| crystal | space group | system | expt. | functional | bulk modulus [GPa] |
|---|---|---|---|---|---|
| hexagonal LaScO$_{3}$ | P$\bar{6}$m2 | - | - | DFT (LDA) | 125 |
| ZnTe | - | at p = 3 GPa | ZnTe (zincblende, F-43m) at ambient pressure: bulk modulus = 51 GPa | DFT-PBEsol | 65 |
| TaMo2 | P-3m1 | - | - | PET-MAD-S 1.6 (machine-learned potential) | 177 |
| cubic AuAl$_{2}$ | Fm$\bar{3}$m | keeping the PtAl$_{2}$ lattice | - | PET-OMAD-S (machine-learned potential) | 136 |
| tetragonal HfZrGeSi | P4/mmm | - | - | DFT-PBEsol | 123 |
| cubic SrF$_{2}$ | - | at p = 12 GPa | SrF2 (fluorite, Fm-3m) at ambient pressure: bulk modulus = 71.3 GPa (295 K, adiabatic, ultrasonic pulse) | PET-OMAD-S (machine-learned potential) | 127 |
| antifluorite Mg$_{2}$Ge | - | - | bulk modulus = 54.6 GPa (single crystal, from measured single-crystal elastic constants) | DFT-PBEsol | 53 |
| scheelite-type NaO$_{4}$I | - | - | - | DFT-PBEsol | 31 |
| rhombohedral KYS$_{2}$ | R$\bar{3}$m | at p = 4 GPa | - | DFT-PBEsol | 65 |
| hexagonal BaAgSb | P6$_{3}$/mmc | - | - | DFT-PBEsol | 46 |
| cubic BaCl2 | Fm-3m | - | BaCl2 (Pnma): bulk modulus = 47.2 GPa | DFT (LDA) | 39 |
| trigonal PdCuSn$_{2}$ | P$\bar{3}$m1 | - | - | MACE-MPA-0 (machine-learned potential) | 81 |
| Cu3Au-type ZrIr$_{3}$ | - | - | - | PET-OMAD-S (machine-learned potential) | 263 |
| ZrGeO4 | I41/a | - | bulk modulus = 238 GPa | PET-OMAD-S (machine-learned potential) | 218 |
| rhombohedral Al$_{4}$C$_{3}$ | - | +1.6% strain applied along the [0001] axis | unstrained Al4C3 (R-3m): bulk modulus = 233 GPa | DFT-PBEsol | 158 |
| rhombohedral Mg$_{2}$SiGeO$_{6}$ | R3 | - | - | rigid-ion Morse (force field) | 194 |
| tetragonal AgAl | I4$_{1}$/amd | - | - | PET-OMAD-S (machine-learned potential) | 99 |
| chalcopyrite CuGaSe2 | I-42d | - | bulk modulus = 71 GPa (chalcopyrite) | PET-OMAD-S (machine-learned potential) | 67 |
| cubic Ba$_{4}$SeO$_{3}$ | Pm$\bar{3}$m | - | - | DFT-PBE | 52 |
| tetragonal W$_{3}$Re | P4$_{2}$/mmc | - | - | DFT-r2SCAN | 329 |
| cubic Ru$_{3}$Ir | Pm$\bar{3}$m | - | - | PET-OMAD-S (machine-learned potential) | 330 |
| orthorhombic HfAl$_{3}$ | Fmmm | - | - | DFT-PBEsol | 113 |
| SiC | P-6m2 | -1.5% biaxial strain in the (0001) plane | unstrained SiC (cubic, F-43m): bulk modulus = 225 GPa | rev-vdW-DF2 | 108 |
| orthorhombic SiS$_{2}$ | Ibam | - | - | PBE+D3(BJ) | 17 |